Computed values

tetragonal ordered AgBr0.5I0.5 (space group P4/mmm)
functional: PBEsol+D3
polycrystalline shear modulus in the Voigt-Reuss-Hill approximation: 13.30 GPa
VRH Young's modulus: 37.33 GPa
elastic constant C11: 82.62 GPa
elastic constant C12: 70.21 GPa
elastic constant C13: 38.25 GPa

NbCoCu4 (space group F-43m)
functional: MACE-MPA-0 (machine-learned potential)
polycrystalline shear modulus in the Voigt-Reuss-Hill approximation: 70.28 GPa
VRH Young's modulus: 186.1 GPa
elastic constant C11: 286.8 GPa
elastic constant C12: 120.8 GPa
elastic constant C44: 62.88 GPa
isotropic Poisson ratio (VRH): 0.324

Sr4Ir4Ga2SiGe (space group I4mm)
functional: PET-OMat-S (machine-learned potential)
polycrystalline shear modulus in the Voigt-Reuss-Hill approximation: 32.02 GPa
VRH Young's modulus: 76.15 GPa
elastic constant C11: 146.9 GPa
elastic constant C12: 31.51 GPa
elastic constant C13: 21.62 GPa
elastic constant C33: 29.94 GPa

cubic titanium(IV) oxide (TiO2) (space group Fd-3m)
functional: PBEsol+D3(BJ)
polycrystalline shear modulus in the Voigt-Reuss-Hill approximation: 16.70 GPa
VRH Young's modulus: 47.40 GPa
isotropic Poisson ratio (VRH): 0.419
vL (polycrystal): 8.056 km/s
speed of sound (shear waves, polycrystal): 3.008 km/s
measured: TiO2 (P42/mnm): longitudinal speed of sound 9.26 km/s (Voigt-Reuss-Hill average of measured elastic constants); TiO2 (phase not stated): Poisson's ratio 0.28 (polycrystal, 298 K); TiO2 (rutile, P42/mnm): Young's modulus 283 GPa (ceramic), transverse speed of sound 5.4 km/s (single crystal); TiO2 (tetragonal): shear modulus 113 GPa (293 K, polycrystal average from single-crystal data)

MnFe3Al2 (space group P-3m1)
functional: SevenNet-l3i5 (machine-learned potential)
polycrystalline shear modulus in the Voigt-Reuss-Hill approximation: 74.36 GPa
VRH Young's modulus: 195.2 GPa
elastic constant C11: 308.7 GPa
elastic constant C12: 119.3 GPa
elastic constant C13: 100.2 GPa
elastic constant C33: 308.9 GPa

cubic bismuth aluminum oxide Bi3AlO (space group Pm-3m)
functional: MACE-MPA-0 (machine-learned potential)
polycrystalline shear modulus in the Voigt-Reuss-Hill approximation: 9.04 GPa
VRH Young's modulus: 26.06 GPa
elastic constant C11: 99.48 GPa
elastic constant C12: 60.43 GPa
elastic constant C44: 5.09 GPa
isotropic Poisson ratio (VRH): 0.441

Co2WSi3 (space group P-4m2)
functional: PET-OMat-S (machine-learned potential)
polycrystalline shear modulus in the Voigt-Reuss-Hill approximation: 83.83 GPa
VRH Young's modulus: 220.5 GPa
elastic constant C11: 318.3 GPa
elastic constant C12: 118.7 GPa
elastic constant C13: 150.9 GPa
elastic constant C33: 313.1 GPa

orthorhombic Pd3Ag intermetallic (space group Cmmm)
functional: CHGNet 0.3.0 (machine-learned potential)
polycrystalline shear modulus in the Voigt-Reuss-Hill approximation: 23.71 GPa
VRH Young's modulus: 67.17 GPa
isotropic Poisson ratio (VRH): 0.416
vL (polycrystal): 3.857 km/s
speed of sound (shear waves, polycrystal): 1.461 km/s
Debye temperature from elastic constants: 196.0 K

tetragonal iron aluminum nitride Fe7AlN2 (space group P4/mmm)
functional: PET-OMat-S (machine-learned potential)
polycrystalline shear modulus in the Voigt-Reuss-Hill approximation: 59.91 GPa
VRH Young's modulus: 157.0 GPa
elastic constant C11: 237.3 GPa
elastic constant C12: 72.39 GPa
elastic constant C13: 87.50 GPa
elastic constant C33: 278.0 GPa

cubic HfPdAuAl intermetallic (space group F-43m)
functional: MACE-MPA-0 (machine-learned potential)
polycrystalline shear modulus in the Voigt-Reuss-Hill approximation: 20.22 GPa
VRH Young's modulus: 57.95 GPa
elastic constant C11: 155.9 GPa
elastic constant C12: 139.3 GPa
elastic constant C44: 36.15 GPa
isotropic Poisson ratio (VRH): 0.433

tetragonal Fe7Al intermetallic (space group I4/mmm)
functional: GGA-PBEsol
polycrystalline shear modulus in the Voigt-Reuss-Hill approximation: 95.58 GPa
VRH Young's modulus: 240.6 GPa
elastic constant C11: 340.9 GPa
elastic constant C12: 38.53 GPa
elastic constant C13: 133.3 GPa
elastic constant C33: 208.4 GPa

tetragonal cadmium germanium diarsenide (CdGeAs2) (space group I-42d), lattice parameters set to CdGeP2 values
functional: r2SCAN meta-GGA
polycrystalline shear modulus in the Voigt-Reuss-Hill approximation: 29.56 GPa
VRH Young's modulus: 80.98 GPa
elastic constant C11: 134.7 GPa
elastic constant C12: 90.60 GPa
elastic constant C13: 91.89 GPa
measured: unstrained CdGeAs2 (I-42d): shear modulus 28 GPa, Young's modulus 74 GPa, C11 98 GPa (single crystal), C13 59.6 GPa (single crystal); unstrained CdGeAs2 (tetragonal, I-42d): C12 59.6 GPa (single crystal, 298 K)

Ba2BiNbO6 (space group C2/m)
functional: MACE-MPA-0 (machine-learned potential)
polycrystalline shear modulus in the Voigt-Reuss-Hill approximation: 29.83 GPa
VRH Young's modulus: 82.94 GPa
isotropic Poisson ratio (VRH): 0.390
vL (polycrystal): 4.934 km/s
speed of sound (shear waves, polycrystal): 2.094 km/s
Debye temperature from elastic constants: 277.3 K

monoclinic Cd3Se3Te2Zn2 (space group Cm)
functional: Stillinger-Weber (force field)
polycrystalline shear modulus in the Voigt-Reuss-Hill approximation: 27.25 GPa
VRH Young's modulus: 70.32 GPa
isotropic Poisson ratio (VRH): 0.290
vL (polycrystal): 4.018 km/s
speed of sound (shear waves, polycrystal): 2.184 km/s
Debye temperature from elastic constants: 239.2 K

SrCdS2O8 (space group R-3), on the lattice of SrMgS2O8
functional: r2SCAN meta-GGA
polycrystalline shear modulus in the Voigt-Reuss-Hill approximation: 40.22 GPa
VRH Young's modulus: 105.9 GPa
elastic constant C11: 163.5 GPa
elastic constant C12: 79.60 GPa
elastic constant C13: 73.13 GPa

orthorhombic lead tin selenide Pb5Sn2Se7 (space group Immm), Immm configuration, 43% heteroatomic pairs
functional: GFN1-xTB (tight binding)
polycrystalline shear modulus in the Voigt-Reuss-Hill approximation: 44.53 GPa
VRH Young's modulus: 115.8 GPa
isotropic Poisson ratio (VRH): 0.300
vL (polycrystal): 4.228 km/s
speed of sound (shear waves, polycrystal): 2.260 km/s
Debye temperature from elastic constants: 257.6 K